Computed values

SnHg$_{3}$Se$_{4}$ (space group I-42m), (1 0 0) surface plane, 12.5 Å film
functional: DFT (PBEsol)
VBM depth below vacuum: 4.88 eV

SrMoO4 (space group Cmcm), (100) surface, 11.4 Å film
functional: HSE12
VBM depth below vacuum: 8.81 eV

LaSO (space group Cmce), (1 1 0) surface plane, 8.0 Å film
functional: HSE06@PBE
VBM depth below vacuum: 4.38 eV

AgCuIn$_{2}$S$_{4}$ (space group I-42m), (1 0 0) surface plane, 5.6 Å film
functional: hybrid DFT (HSE06)
VBM depth below vacuum: 6.69 eV

Ca$_{2}$CdAsSb (space group Cmc2$_{1}$), (1 0 0) surface plane, 8.8 Å film
functional: HSEsol
VBM depth below vacuum: 3.97 eV

Ba$_{4}$N$_{2}$HBr (space group R-3m), (11-20) surface plane, 6.0 Å film
functional: r2SCAN+D3(BJ)-ATM
VBM depth below vacuum: 2.35 eV

AgP$_{2}$BiSe$_{6}$ (space group R-3), two-dimensional (2D) nanosheet, 1 layer
functional: HSE06@PBE
remark: doubtful
VBM depth below vacuum: 6.18 eV

SiGe (space group Pnnm), (010) surface, 11.8 Å film, hydrogen-capped
functional: hybrid DFT (HSE06)
VBM depth below vacuum: 4.85 eV

InGa$_{2}$As$_{2}$Sb (space group Cm), (0 1 0) surface plane, 10.5 Å film
functional: r2SCAN+D4
VBM depth below vacuum: 5.01 eV

SrAgTeF (space group P4/nmm), (1 0 0) surface plane, 6.4 Å film
functional: hybrid DFT (HSE06)
VBM depth below vacuum: 3.65 eV

CsBrF$_{6}$ (space group R-3m), (11-20) surface plane, 14.4 Å film
functional: PBEsol+D3
VBM depth below vacuum: 7.84 eV

ZrS$_{2}$ (space group Fd-3m), (0 0 1) surface plane, 7.7 Å film
functional: HISS
VBM depth below vacuum: 6.73 eV
observed: ZrS2 (P-3m1): ionisation energy = 6.9 eV (single crystal, (001) face, photoemission threshold)